Simulation summary

Crystal & Space group & System & Theory & Result & measured \\
\hline
Ba₅NiBi₂ & Pbam, #55 & - & r²SCAN+rVV10 & D_calc 6.00 g/cm^3; cohesive energy 3.36 eV atom⁻¹; DOS at EF 0.426 per eV per atom & - \\
Ca₄ScGa₂AlO₁₀ & P2₁/c, #14 & (001)-oriented surface & GGA-PBEsol & ionisation energy 5.51 eV & - \\
Bi2Cr5O18 & C2 & - & r²SCAN+rVV10 & theoretical smallest direct bandgap minus fundamental bandgap of an isolated layer 0.11 eV; depth of the highest occupied state below the vacuum level in an isolated layer 9.01 eV; vacuum level difference across the freestanding monolayer 0.00 eV; theoretical band gap increase from bulk to freestanding monolayer -0.04 eV; areal magnetization of an isolated monolayer 0 μB per nm² & - \\
V₂O₅ & Fdd2, #43 & - & HSE06 & theoretical lowest direct bandgap 4.18 eV & V2O5 (Pmmn): smallest direct gap 2.3 eV (powder, diffuse reflectance) \\
BaLaY₄O₈ & Amm2, #38 & - & r²SCAN & heat of formation -3.56 eV atom⁻¹ & - \\
TaW4Pt7 & C2 & - & r²SCAN & heat of formation -0.36 eV atom⁻¹ & - \\
double perovskite Cs₂NaBiBr₆ & - & (100)-oriented surface & r²SCAN+rVV10 & E_surf 0.27 J m-2 & - \\
Pb₂Bi₂Cu₂O₄TeSe & Pmma, #51 & - & r²SCAN+rVV10 & energy of exfoliation 26.0 meV Å⁻² & - \\
Co₅Ga & C2/m, #12 & - & r²SCAN & compression modulus 189 GPa & - \\
Si2O3S & C2/m & - & r²SCAN+rVV10 & theoretical VBM–CBM gap 5.59 eV & - \\
NbCu₂Au₁₅In₂ & Pm, #6 & - & HSE06 & theoretical VBM–CBM gap 0.00 eV & - \\
UAl2Si & P4/mmm & - & r²SCAN & magnetic moment 0.00 μB/atom & - \\